Calculated properties

Q: What does MACE-MPA-0 (machine-learned potential) give for orthorhombic GeWO5 in Pmma, No. 51 (uniaxially strained by +1.5% along [100], zero transverse strain)?
A: The E_strain is 2.709 meV/atom and the uniaxial normal stress (compression negative) is 4.960 GPa.

Task: estimate the vdW-DF-cx result for monoclinic ZrO2 in P21/c (-4.5% biaxial strain in the (001) plane, other dimensions held).
Answer: theoretical minimum direct band gap 3.809 eV
Experimentally, unstrained ZrO2 (monoclinic, P21/c) has a smallest direct gap of 5.3 eV (electron energy loss spectroscopy).

Q: What does rev-vdW-DF2 give for SnGeS4 in P-3m1 (+2.25% shear strain between [11-20] and [0001])?
A: The theoretical minimum direct band gap is 1.001 eV.

Q: What does MACE-MPA-0 (machine-learned potential) give for M'-type DyTaO4 (remark: not the ground state)?
A: The bulk modulus B0 is 139 GPa.

Task: estimate the r²SCAN result for rhombohedral Ni4P3S5 in R3, No. 146.
Answer: heat of formation -0.40 eV atom⁻¹

Task: estimate the rev-vdW-DF2 result for Mn2PbP2 in P63/mmc.
Answer: magnetization M 0.86 μB/atom

Task: estimate the PET-OMat-S (machine-learned potential) result for TaSi2 in Fddd.
Answer: volume per atom 14.7 Å3/atom
Experimentally, TaSi2 (P6422) has a volume of 14.47 Å³/atom (diffraction).

Task: estimate the LDA result for Sc2InN3 in C2/m.
Answer: theoretical minimum direct band gap 0.972 eV

Q: What does HSEsol give for cuprite Cu2O?
A: The theoretical band gap Eg is 2.10 eV.
Experimentally, it has a band gap of 2.17 eV (cubic, 298 K).

Q: What does GGA-PBEsol give for MgZnSSe in P3m1 (-1.2% biaxial strain in the (0001) plane)?
A: The minimum optical phonon frequency ω_min at the Γ point (imaginary modes negative) is 66.76 1/cm, the ⟨ε∞⟩ is 5.523 and the mean long-wavelength refractive index is 2.350.

Q: What does HSE06@PBE give for monoclinic Cd6SSe2Te3 in Cm, No. 8?
A: The theoretical minimum direct band gap is 0.957 eV.

Task: estimate the MACE-MPA-0 (machine-learned potential) result for rhombohedral Hf4Pt3NiGe4 in R3m, No. 160.
Answer: bulk modulus B0 163 GPa

Q: What does GGA-PBEsol give for tetragonal Hf4CN in I-4m2, No. 119 (-2.25% biaxial strain parallel to (001), zero out-of-plane strain)?
A: The near-Fermi-level density of states (DOS, window half-width ≈ 0.2 eV) is 0.373 states/eV per atom and the half-trace of the in-plane stress tensor (compression negative) is -12.68 GPa.

Q: What does LDA give for tetragonal Hf2Au in I4/mmm, No. 139?
A: The near-Fermi-level density of states (DOS, window half-width ≈ 0.2 eV) is 0.376 states/eV per atom and the average electron speed at the Fermi level is 4.784 10⁵ m/s.

Q: What does GGA-PBE give for Mg2PbSbBr3 in P4/mmm?
A: The minimum optical phonon frequency ω_min at the Γ point (imaginary modes negative) is -70.52 1/cm.

Q: What does PBE+U give for orthorhombic Sr4Tm2Fe7O15 in Cmmm, No. 65?
A: The length of lattice vector a is 4.008 Å, the b is 50.19 Å and the cell parameter along the c axis is 3.798 Å.

Task: estimate the revPBE result for orthorhombic WCrSiN in Pmm2, No. 25 (remark: doubtful).
Answer: heat of formation -0.13 eV atom⁻¹

Q: What does SCAN give for 3C-SiC in F-43m, No. 216 (-1.5% [001] uniaxial strain) (remark: without LO-TO splitting)?
A: The highest Γ-point phonon frequency is 798 1/cm.
When unstrained SiC (3C (zinc blende), F-43m) is measured, the highest zone-centre phonon is 797.5 cm⁻¹ (292 K, FTIR reflectance).

Q: What does rev-vdW-DF2 give for tetragonal CdSnS2 in P4mm, No. 99 (at a pressure of 0.5 GPa)?
A: The volume per atom is 23.9 Å3/atom.

Q: What does GGA-PBE give for TaSbO5 in I4mm (at 10 GPa)?
A: The volumetric change is -7.870 %.

Task: estimate the rev-vdW-DF2 result for alpha-GeS (+3% biaxial strain parallel to (100), zero out-of-plane strain).
Answer: effective mass of electrons 0.31 m_e

Task: estimate the MACE-MPA-0+D3(BJ) (machine-learned potential) result for hexagonal As2Si3O9 in P6_3/m, No. 176.
Answer: bulk modulus B0 36 GPa

Q: What does r2SCAN+rVV10 give for MgHg in R-3m (remark: doubtful: it includes the strain energy of another functional's geometry)?
A: The heat of formation is -0.17 eV atom⁻¹.
In the lab, MgHg (Pm-3m) shows a formation enthalpy of -56.3 kJ/mol (298 K, Knudsen effusion mass spectrometry).

Task: estimate the GGA-PBE result for cubic AlN in F-43m, No. 216 (+1.5% [111] uniaxial strain).
Answer: minimum optical phonon frequency ω_min at the Γ point (imaginary modes negative) 623.5 1/cm, ⟨ε∞⟩ 4.609, mean long-wavelength refractive index 2.147 and Δn (ne − no) 0.014
When unstrained AlN (P63mc) is measured, the refractive index is 2.1. When unstrained AlN (zinc blende, F-43m) is measured, the electronic permittivity is 4.2.

Task: estimate the r²SCAN result for CaLaBi2O6 in Fm-3m.
Answer: theoretical band gap Eg 0.00 eV

Task: estimate the GW (G0W0 from PBE) result for zinc-blende AlP in F-43m.
Answer: theoretical minimum direct band gap 4.123 eV
In the lab, AlP (F-43m) shows a smallest direct gap of 3.63 eV (zincblende, 4 K, optical).

Q: What does r²SCAN give for orthorhombic Sr2HfTiO6 in Pmm2, No. 25?
A: The effective mass of electrons is 1.34 m_e.

Q: What does GGA-PBE give for orthorhombic Co4Mn3Ge6 in Cmm2, No. 35?
A: The volume per atom is 13.4 Å3/atom.

Task: estimate the GGA-PBEsol result for cubic Sn2HfRuO6 in Fm-3m, No. 225 (remark: doubtful: the run may have ended in a false, metastable or unconverged electronic or spin state).
Answer: near-Fermi-level density of states (DOS, window half-width ≈ 0.2 eV) 0.570 states/eV per atom and largest atomic spin magnetic moment 0.000 μB

Task: estimate the GGA-PBEsol result for hexagonal Ni4GeSi in P-6m2, No. 187.
Answer: volume per atom 11.0 Å3/atom

Q: What does GGA-PBEsol give for monoclinic In6P4SbAs in Cm, No. 8?
A: The volume per atom is 27.2 Å3/atom.

Task: estimate the r2SCAN+D4 result for hexagonal AcBr3 in P6_3/m, No. 176 (remark: without LO-TO splitting).
Answer: highest Γ-point phonon frequency 155 1/cm